crystal; symmetry; system; method; remark; highest optical phonon frequency at Γ [cm^-1]; expt.
cubic InN; -; (001) biaxial strain, ε = +0.8%; r2SCAN; without LO-TO splitting; 457; InN (F-43m): highest zone-centre phonon 457 cm⁻¹ (film, Raman scattering)
In2Al3As5; I-4m2; at 3 GPa; HSE06; without LO-TO splitting; 393; -
K2NaH2F; Cm; (001) biaxial strain, ε = -2.4%; PBEsol; without LO-TO splitting; 902; -
TiVC; R-3m; -; PBEsol; without LO-TO splitting; 705; -
ZrV2S4Se2; P-3m1; (0001) biaxial strain, ε∥ = -2.25%, ε⊥ = 0; rVV10; without LO-TO splitting; 376; -
In2Ga3As2Sb3; R3m; -; r2SCAN; without LO-TO splitting; 250; -
Ca2Zn2SeTe3; Cm; -; PBEsol; without LO-TO splitting; 226; -
Cu2SiO3; Cmc21; (100) biaxial strain, ε = +1.6%; PET-MAD-S 1.6+D3(BJ) (machine-learned potential); without LO-TO splitting; 1122; -
ScTiMn4; F-43m; -1% biaxial strain in the (111) plane; PBEsol; without LO-TO splitting; 377; -
Be2Mg2Se3Te; R3m; -; PBEsol; without LO-TO splitting; 544; -
Zr2InN MAX phase; -; (11-20) biaxial strain, ε∥ = +2%, ε⊥ = 0; PBEsol; without LO-TO splitting; 514; -
Ga7P3Bi2Sb2; R3m; -; r2SCAN; without LO-TO splitting; 354; -
Hf3ZrSe8; P-3m1; -; rVV10; without LO-TO splitting; 248; -
CaAgMgSi2; I-4m2; -; HSE06; without LO-TO splitting; 466; -
marcasite-type RuSb2; -; -; r2SCAN; without LO-TO splitting; 243; -
InSbSe3; Cmc21; +1.5% strain applied along the [100] axis; rVV10; without LO-TO splitting; 202; -
Cd3HgS2Te2; P3m1; -1% strain applied along the [0001] axis; PBEsol; without LO-TO splitting; 275; -
Ba2GeO4; I4/mmm; +2% uniaxial deformation along [001], cell otherwise fixed; PBEsol; without LO-TO splitting; 499; -
LaYCN2O2; P3m1; pressurized to 20 GPa; HISS+SOC; without LO-TO splitting; 2314; -
Ca4HgO5; I4/m; -; r2SCAN; without LO-TO splitting; 400; -
MgPdCuGa; F-43m; -; LDA; without LO-TO splitting; 298; -
Nb2ZnGa5; Cmmm; fixed Hf2ZnGa5 cell; HSE06; without LO-TO splitting; 227; -
Sc2RuNi; P4/mmm; -; AM05; without LO-TO splitting; 323; -
ordered MgS0.2Se0.8; Immm; pressurized to 8 GPa; PBEsol; without LO-TO splitting; 347; -
L10 NbIr; -; (110) biaxial strain, ε∥ = +1.6%, ε⊥ = 0; PBEsol; without LO-TO splitting; 189; -
ScAgCuZn; F-43m; -; PBEsol; without LO-TO splitting; 242; -
Cd2ZnSSe2; P3m1; -; PBEsol; without LO-TO splitting; 316; -
Nb2Se3Te; P-6m2; -; rVV10; without LO-TO splitting; 272; -
Ta2Si; I4/mcm; -1.2% strain applied along the [100] axis; MACE-MPA-0 (machine-learned potential); without LO-TO splitting; 385; -
Li2GaVO4; I-4; -; HSE06; without LO-TO splitting; 706; -
HgZnSe2; P3m1; on the lattice of HgZnS2; PBEsol; without LO-TO splitting; 273; -
ZnAlPSe; R3m; -; PET-OMAD-S (machine-learned potential); without LO-TO splitting; 435; -